DFT results

At the B3LYP level, theophrastite (H2NiO2) (under an applied pressure of 0.5 GPa) shows a net moment of 0.4 μB per atom.
When unstrained BaZrO3 (Pm-3m) is measured, the volume is 14.73 Å³/atom (diffraction). According to MACE-MPA-0+D3(BJ) (machine-learned potential), cubic perovskite BZO (+2% equibiaxial strain in (110)) has a volume of 16 Å³ per atom.